cesium zinc scandium sulfide CsZnScS3 (Cmcm, no. 63)
functional: r2SCAN+rVV10
calculated smallest direct gap: 2.49 eV

Th3P2N2 (R-3m, no. 166)
functional: DFT-HSE06
calculated smallest direct gap: 1.79 eV

potassium tantalum tungsten oxide KTaWO6 (Ima2, no. 46)
functional: DFT-HSE06
calculated smallest direct gap: 4.98 eV
calculated band-gap energy (incl. SOC): 4.72 eV

LaWN3 (R3c)
functional: DFT-HSE06
calculated smallest direct gap: 2.27 eV
measured: smallest direct gap = 2.2 eV (powder)

strontium calcium chloride SrCaCl4 (I4_1/a, no. 88)
functional: DFT-HSE06
calculated smallest direct gap: 6.55 eV

boron (Pnnm, no. 58)
functional: DFT-HSE06
calculated smallest direct gap: 2.39 eV
measured: band gap = 2.1 eV (γ (orthorhombic))

Dy3BiO4Cl4 (Amm2, no. 38)
functional: DFT-HSE06
remark: 4f levels left out
calculated smallest direct gap: 5.45 eV

silver zinc indium sulfide AgZn2InS4 (I-42m, no. 121)
functional: DFT-HSE06
calculated smallest direct gap: 2.18 eV
theoretical density: 4.50 g/cm^3
energy relative to competing phases: 17 meV/atom

octalithium plumbate (R-3, no. 148)
functional: DFT-HSE06
calculated smallest direct gap: 4.21 eV

magnesium bismuthate (P-31m, no. 162)
functional: DFT-HSE06
calculated smallest direct gap: 2.16 eV
theoretical density: 7.75 g/cm^3
energy relative to competing phases: 156 meV/atom
measured: Bi2MgO6 (P42/mnm): optical gap = 1.61 eV (diffuse reflectance)

magnesium beryllium phosphide MgBe2P2 (P-3m1, no. 164)
functional: DFT-HSE06
calculated smallest direct gap: 3.50 eV

La3BiO7 (Cmcm)
functional: DFT-HSE06
calculated smallest direct gap: 2.99 eV

zirconium oxysulfide (P2_13, no. 198)
functional: DFT-HSE06
calculated smallest direct gap: 4.24 eV
calculated band-gap energy (incl. SOC): 3.49 eV

double perovskite tricalcium tungstate
functional: DFT-HSE06
calculated smallest direct gap: 4.90 eV
calculated band-gap energy (incl. SOC): 4.64 eV
measured: band gap = 3.6 eV (powder, diffuse reflectance)

Nd3CuSiS7 (P6_3, no. 173)
functional: DFT-HSE06
remark: 4f levels left out
calculated smallest direct gap: 2.70 eV

MgFeGaO4 (P4122)
functional: DFT-HSE06
calculated smallest direct gap: 3.38 eV
calculated band-gap energy (incl. SOC): 3.24 eV

copper gallium aluminum telluride Cu2GaAlTe4 (I-4, no. 82)
functional: HSE06+D3
calculated smallest direct gap: 1.89 eV
theoretical density: 5.80 g/cm^3
energy relative to competing phases: 0 meV/atom
measured: Cu2GaAlTe4 (alloy, I-42d): band gap = 1.45 eV (nanostructure)

palladium(II) oxychloride (I4_1/amd, no. 141)
functional: DFT-HSE06
calculated smallest direct gap: 2.74 eV
theoretical density: 4.93 g/cm^3
energy relative to competing phases: 8 meV/atom

MgCoTi(AsO4)3 (R3c, no. 161)
functional: r2SCAN+U
calculated smallest direct gap: 1.85 eV
calculated band-gap energy (incl. SOC): 1.76 eV

sodium lead fluoride NaPbF3 (Pnma, no. 62)
functional: DFT-HSE06
calculated smallest direct gap: 5.85 eV

CsTeSe3 (P21/c)
functional: DFT-HSE06
calculated smallest direct gap: 1.60 eV
calculated band-gap energy (incl. SOC): 1.25 eV

Bi2CuSe3Cl (C2/m, no. 12)
functional: DFT-HSE06
calculated smallest direct gap: 1.37 eV

LaSnBO5 (P3_1, no. 144)
functional: DFT-HSE06
calculated smallest direct gap: 4.67 eV
calculated band-gap energy (incl. SOC): 4.55 eV
theoretical density: 5.67 g/cm^3
energy relative to competing phases: 137 meV/atom

CdZn3Au2Ga2S8 (P1)
functional: DFT-HSE06
calculated smallest direct gap: 2.61 eV